Calculations on chalcopyrite magnesium silicon arsenide (I-42d) with PBEsol yield a theoretical bandgap energy of 1.1 eV. When it is measured, the band gap is 1.83 eV.
With PBEsol, we obtain for cubic Ge1 Pb1 (F-43m) a density of states within about 0.2 eV of the Fermi energy of 0.175 states/eV per atom and a mean Fermi velocity ⟨v_F⟩ of 8.274 10⁵ m/s.
With AM05, we obtain for tetragonal Al1 In1 O3 (I4/mcm) a theoretical bandgap energy of 0.9 eV.
With PBEsol, we obtain for tetragonal Bi1 Na2 O6 Ta1 (P4/mmm) (uniaxial ε_[100] = +2%, ε_⊥ = 0) (remark: doubtful) a density of states within about 0.2 eV of the Fermi energy of 0.240 states/eV per atom.
With PBE, we obtain for monoclinic Al3 O6 Sc1 (Pm) (at the lattice parameters of GaAl3O6) an average nearest-neighbor distance of 1.863 angstrom and a mean Sc-site bond distance (CN = 5) of 1.958 angstrom.
Calculations on tetragonal Ba1 Hf2 O6 Sr1 (P4/mmm) (ε_[001] = -2.4%, uniaxial) with rev-vdW-DF2 yield a theoretical bandgap energy of 3.6 eV.
Calculations on Mg4AlNbO8 (I-4) with PBE yield a lowest zone-centre optic mode frequency (negative when imaginary) of 114.1 cm-1 and a one-third of the trace of the high-frequency dielectric tensor of 3.123.
With PBEsol, we obtain for cubic La1 Ni1 O3 (Pm-3m) (at 2 GPa) a mean atomic volume of 11 Å3/atom. In experiments on La1 Ni1 O3 (R-3c) at ambient pressure, the volume is 11.25 Å³/atom (diffraction).
With GFN1-xTB (tight binding), we obtain for cubic In4 N3 P1 (P-43m) an empirically estimated Vickers hardness of 3.683 GPa, a v_L (polycrystal) of 4.324 km s⁻¹, a transverse wave speed c_T in a polycrystalline solid of 2.082 km s⁻¹ and a Debye temperature from elastic wave velocities of 258.3 K.
Calculations on orthorhombic Ge1 Hf2 O6 (C222) ((100)-plane biaxial strain: +1%) with PBEsol yield a theoretical E_g^dir of 4.516 eV.
Calculations on rhombohedral AgBiSe2 (R-3m) (+1.2% uniaxial strain along [11-20]) with PBEsol yield a mean atomic volume of 24 Å3/atom. In the lab, unstrained AgBiSe2 (R-3m) shows a volume of 24.77 Å³/atom (diffraction).
Calculations on hexagonal Ba3 Ir2 Mn1 O9 (P6_3/mmc) with r2SCAN yield a net magnetization of 0.5 μB/atom.